Within r2SCAN+rVV10, SnV2 [I4/mmm] (remark: doubtful: it includes the strain energy of another functional's geometry) is found to have an E_form of -0.12 eV atom⁻¹.
Within PET-OMat-S (machine-learned potential), Zn3Au2Rh [P4/mmm] is found to have an E_form of -0.30 eV atom⁻¹.
Rh3Mg2Si [Cmmm] was studied in r2SCAN+SOC, where its E_form equals -0.76 eV atom⁻¹.
Ag6Pd2Pt [C2/m] was studied in HSE06 (remark: doubtful: it includes the strain energy of another functional's geometry), where its E_form equals -0.08 eV atom⁻¹.
Within MACE-MPA-0 (machine-learned potential), KSrBr3 [R-3] is found to have an E_form of -2.14 eV atom⁻¹.
Al5N4P [Imm2] was studied in PET-OMat-S (machine-learned potential), where its E_form equals -1.13 eV atom⁻¹.
Within PBEsol, Au4Y [C2/m] (remark: doubtful: it relaxed to a cell whose proportions differ from the given one's by over 8%) is found to have an E_form of -0.61 eV atom⁻¹.
Cu5Ag2 [R-3m] was studied in r²SCAN, where its E_form equals 0.11 eV atom⁻¹.
BaCoGe [P4/nmm] was studied in HSE06 (remark: doubtful: it includes the strain energy of another functional's geometry), where its E_form equals -0.19 eV atom⁻¹.
Zn3AuPd2 [P4/mmm] was studied in PBEsol, where its E_form equals -0.45 eV atom⁻¹.
Within MACE-MPA-0 (machine-learned potential), Zr5SeS3 [Cm] is found to have an E_form of -1.25 eV atom⁻¹.
PtSn2S6 [C2/m] was studied in r2SCAN+D3(BJ)+SOC, where its E_form equals -0.59 eV atom⁻¹.
Pt2YMg [P4/mmm] was studied in PET-MAD-S 1.6 (machine-learned potential) (remark: doubtful: it relaxed to a cell whose proportions differ from the given one's by over 8%), where its E_form equals -1.09 eV atom⁻¹.
Sc3SiTe2 [C2/m] was studied in r²SCAN, where its E_form equals -1.22 eV atom⁻¹.
Sc4Ta3NbO16 [C2] was studied in PBEsol, where its E_form equals -3.25 eV atom⁻¹.
InPtRhSc [I-4m2] was studied in MACE-MPA-0 (machine-learned potential), where its E_form equals -0.88 eV atom⁻¹.
Hf4SbAs2P [P-6m2] was studied in PBEsol, where its E_form equals -0.99 eV atom⁻¹.
Pd4Co7Fe [P3m1] was studied in LDA (remark: doubtful: it includes the strain energy of another functional's geometry), where its E_form equals 0.13 eV atom⁻¹.
InCu2Lu2 [P4/mbm] was studied in PET-OMat-S (machine-learned potential), where its E_form equals -0.41 eV atom⁻¹.
Sc5PdGa4 [P4/mmm] was studied in r2SCAN+SOC (remark: doubtful: it includes the strain energy of another functional's geometry), where its E_form equals -0.72 eV atom⁻¹.
Ag3Ni4Co [Cmmm] was studied in LDA, where its E_form equals 0.29 eV atom⁻¹.
Within r2SCAN+SOC, Y6C2N [C2/m] (remark: doubtful: it includes the strain energy of another functional's geometry) is found to have an E_form of -0.74 eV atom⁻¹.
Within PET-OMat-S (machine-learned potential), Zr5TaRu8AlGa [P2/m] is found to have an E_form of -0.64 eV atom⁻¹.
AgAu4 [C2/m] was studied in PBEsol, where its E_form equals -0.04 eV atom⁻¹.
Within vdW-DF-cx, Hf2Rh [Fd-3m] (remark: doubtful: it includes the strain energy of another functional's geometry) is found to have an E_form of -0.59 eV atom⁻¹. As measured, Hf2Rh (Fd-3m) has a formation enthalpy of -201 kJ/mol (give or take 0.016).
Within PET-MAD-S 1.6 (machine-learned potential), Al3AgCu3 [P1] is found to have an E_form of -0.08 eV atom⁻¹.
V2AlC [R3m] was studied in r²SCAN, where its E_form equals -0.60 eV atom⁻¹. Experimentally, V2AlC (P63/mmc) has a formation enthalpy of -188 kJ/mol (give or take 0.037, at 298 K, from a reaction's equilibrium temperature).
Within PET-OMat-S+D3(BJ) (machine-learned potential), Ga2In6TeSe7 [Cm] is found to have an E_form of -0.47 eV atom⁻¹.
Within r2SCAN+SOC, Y3Al [Pm-3m] (remark: doubtful: it includes the strain energy of another functional's geometry) is found to have an E_form of -0.21 eV atom⁻¹.
Mg4CaSrO6 [C2] was studied in SCAN (remark: doubtful: it includes the strain energy of another functional's geometry), where its E_form equals -2.92 eV atom⁻¹.
Within LDA, In5NP3As [Cm] (remark: doubtful: it includes the strain energy of another functional's geometry) is found to have an E_form of -0.14 eV atom⁻¹.
TiVSi4 [C2/m] was studied in HSE06 (remark: doubtful: it includes the strain energy of another functional's geometry), where its E_form equals -0.45 eV atom⁻¹.